DFT results

| Crystal | Symmetry | System | Functional | Remark | Result | lab value |
|---|---|---|---|---|---|---|
| cubic gallium mononitride | - | -2% biaxial strain in the (110) plane | PET-MAD-S 1.6 (machine-learned potential) | - | V/N 11.0 Å³/atom | unstrained GaN (P63mc): volume = 11.52 Å³/atom (diffraction) |
| In2Al2P3As | P-4m2 | on the lattice of In2Ga2P3As | DFT-HSE06 | without LO-TO splitting | highest-frequency Γ mode without LO–TO splitting 426 cm-1 | - |